DFT results

| Formula | Symmetry | Functional | Calculated Eg [eV] | experiment |
|---|---|---|---|---|
| Te5 Zr1 | No. 63 | r²SCAN+D4 | 0.0 | band gap 0.01 eV (orthorhombic Cmcm, single crystal, 2 K, magneto-optical transmission) |
| Au1 Lu1 O2 | No. 166 | HSE06 | 3.5 | - |